First-principles data

According to r2SCAN+D4, aluminum phosphate (AlPO4) (C222_1, No. 20) has a density ρ of 2.43 g/cm3 and an energy relative to the most stable decomposition products of 15 meV per atom. In the lab, AlPO4 (C2221) shows a density of 2.28 g/cm³ (orthorhombic (pseudotetragonal), calculated from X-ray cell).
At the HSE06+D3 level, Sc(SeH)S (Cmc2_1, No. 36) shows a calculated E_g of 1.76 eV.
At the r²SCAN level, LiF (P63/mmc) shows an atomic volume of 9.3 Å³ per atom. Experiment gives LiF (Fm-3m) a volume of 8.17 Å³/atom (diffraction).
At the r²SCAN level, AgIn2S3Cl (Imm2) shows a density ρ of 4.75 g/cm3, an energy relative to the most stable decomposition products of 6 meV per atom and an atomization energy per atom of 3.33 eV per atom.